{"formula": "Co2Ni2Cu", "sg": "R-3m", "case": "+1.5% biaxial strain in the (0001) plane", "xc": "PET-OMat-S (machine-learned potential)", "volume [Å³ per atom]": 11.2}
{"formula": "wurtzite gallium monophosphide", "xc": "GW (G0W0@LDA)", "theoretical smallest direct gap [eV]": 1.972, "expt.": "GaP (P63mc): band gap = 2.19 eV (nanostructure, film, 10 K, photoluminescence excitation)"}
{"formula": "Janus SnSSe", "sg": "P3m1", "case": "+3.6% uniaxial strain along [11-20]", "xc": "PBE+D3(BJ)", "theoretical band gap [eV]": 0.43, "expt.": "SnSSe (alloy, P-3m1): band gap = 1.59 eV (nanostructure, diffuse reflectance)"}
{"formula": "InBe2N2Cl", "sg": "P-6m2", "xc": "SevenNet-l3i5+D3(BJ) (machine-learned potential)", "remark": "without LO-TO splitting", "highest zone-center phonon frequency [cm⁻¹]": 726}
{"formula": "ordered Si0.5Sn0.5", "sg": "P3m1", "case": "+2% biaxial strain in the (11-20) plane, other dimensions held", "xc": "PBEsol", "mean distance to the nearest neighbour [Å]": 2.548, "shortest distance from Si to its first shell of neighbours [Å]": 2.380, "longest distance from Si to its first shell of neighbours [Å]": 2.629}
{"formula": "ZnSiN2", "sg": "P3m1", "case": "+2.4% biaxial strain in the (0001) plane", "xc": "PBEsol", "lowest optical phonon at the zone centre (negative if imaginary) [cm⁻¹]": 165.0}
{"formula": "PbTaSe2", "sg": "P-6m2", "case": "-1% uniaxial strain along [11-20]", "xc": "PBEsol", "lattice constant a [Å]": 3.420, "lattice constant c [Å]": 9.354, "density [g/cm³]": 9.635, "mean distance to the nearest neighbour [Å]": 2.683, "shortest distance from Pb to its first shell of neighbours [Å]": 3.016, "longest distance from Pb to its first shell of neighbours [Å]": 3.016, "expt.": "unstrained PbTaSe2 (P-6m2): a = 3.447, c = 9.353 Å (295 K, powder X-ray diffraction)"}
{"formula": "perovskite KZnF3", "sg": "Pm-3m", "case": "-2% uniaxial strain along [001]", "xc": "PBE+D3", "mean electron effective mass [electron masses]": 0.82}
{"formula": "manganese diiodide (MnI2)", "case": "two-dimensional crystal, +2% uniaxial strain along a shortest lattice vector", "xc": "PBE", "remark": "doubtful", "hole mass (harmonic mean over directions) [m_e]": 0.622}
{"formula": "RePb2LiO6", "sg": "Fm-3m", "xc": "r2SCAN", "hole mass (harmonic mean over directions) [m_e]": 0.486, "shear modulus (Hill average) [GPa]": 42.55, "Young's modulus (Hill average) [GPa]": 112.8, "elastic constant C11 [GPa]": 144.0, "elastic constant C12 [GPa]": 89.56}
{"formula": "permingeatite (Cu3SbSe4)", "case": "+1% biaxial strain in the (001) plane", "xc": "PET-OMAD-S (machine-learned potential)", "energy relative to the unstrained cell [meV/atom]": 0.748, "mean in-plane stress, positive in tension [GPa]": 0.544}
{"formula": "TiAl4C4", "sg": "P-3m1", "xc": "LAK", "theoretical band gap [eV]": 0.00}